{"formula": "moissanite-6H (SiC)", "xc": "MACE-MPA-0 (machine-learned potential)", "elastic stiffness coefficient c44 [GPa]": 136.7, "ν (Hill average)": 0.203, "calculated Vickers hardness (empirical relation) [GPa]": 24.39, "longitudinal wave velocity of the polycrystalline aggregate [km s⁻¹]": 11.73, "transverse wave speed cT in a polycrystalline solid [km s⁻¹]": 7.159, "ΘD (elastic) [K]": 1073, "measured": "C44 = 163 GPa (6-layer polytype, single crystal, 300 K), Poisson's ratio = 0.17 (6H), Knoop hardness = 2480 kgf/mm², or 24.32 GPa (6H), longitudinal speed of sound = 13260 m/s (6H, 300 K), Debye temperature = 1200 K (6H, 300 K); SiC (phase not stated): transverse speed of sound = 7220 m/s (ceramic, sintered plate, average of nine points, ultrasonic pulse-echo)"}
{"formula": "RbFeO6I", "sg": "P312, trigonal", "case": "at 5 GPa", "xc": "SCAN", "largest local spin magnetic moment μ_spin [μB]": 1.651}